DFT results

Task: estimate the GGA-PBEsol result for TlCuI4 in I-4 (remark: without LO-TO splitting).
Answer: highest zone-center phonon frequency 152 cm-1

Q: What does r2SCAN meta-GGA give for RbLiI2 in Immm?
A: The density is 3.587 g/cm³, the mean distance to the nearest neighbour is 2.992 Å, the lattice constant a is 4.670 Å, the lattice constant b is 8.236 Å, the lattice constant c is 16.67 Å and the mean distance from Rb to its 16 nearest neighbours is 4.261 Å.

Q: What does r2SCAN meta-GGA give for Hg8S6TeSe in Pm (remark: without LO-TO splitting)?
A: The highest zone-center phonon frequency is 270 cm-1.

Task: estimate the HSE06 hybrid DFT result for gallium monoselenide in Fm-3m.
Answer: calculated band gap 0.0 eV
When GaSe (phase not stated) is measured, the band gap is 2.05 eV (298 K).

Q: What does GGA-PBEsol give for PbSnSrTe3 in Imm2?
A: The elastic Debye temperature is 186.2 K.

Task: estimate the r2SCAN+D3(BJ) result for Ti3S3Se2Te in R3 (+3.6% uniaxial strain along [0001], other dimensions held).
Answer: mean distance to the nearest neighbour 2.477 Å, shortest distance from Ti to its first shell of neighbours 2.396 Å and longest distance from Ti to its first shell of neighbours 2.779 Å

Q: What does SevenNet-0 (machine-learned potential) give for HfNiRhIn in F-43m?
A: The formation energy is -0.6 eV/atom.

Q: What does r2SCAN meta-GGA give for CrVO4-type gallium(III) phosphate?
A: The volume is 10 Å³/atom.
Experimentally, GaPO4 (P3121) has a volume of 12.60 Å³/atom (173 K, diffraction).

Q: What does LAK give for CuAlO2 in R-3m?
A: The volume is 9 Å³/atom.
When it is measured, the volume is 10.04 Å³/atom (diffraction).

Task: estimate the EAM (force field) result for CoPtCu in P4/nmm.
Answer: lowest optical phonon at the zone centre (negative if imaginary) 61.57 cm⁻¹

Q: What does HSE06 hybrid DFT give for MgAs2 in P21/m (remark: doubtful: it includes the strain energy of another functional's geometry)?
A: The formation energy is -0.2 eV/atom.

Q: What does r2SCAN meta-GGA give for Cu3Rh2 in I4/mmm?
A: The lattice constant a is 2.647 Å, the lattice constant c is 17.95 Å, the density is 10.47 g/cm³, the mean distance to the nearest neighbour is 2.571 Å, the shortest distance from Cu to its first shell of neighbours is 2.505 Å and the longest distance from Cu to its first shell of neighbours is 2.647 Å.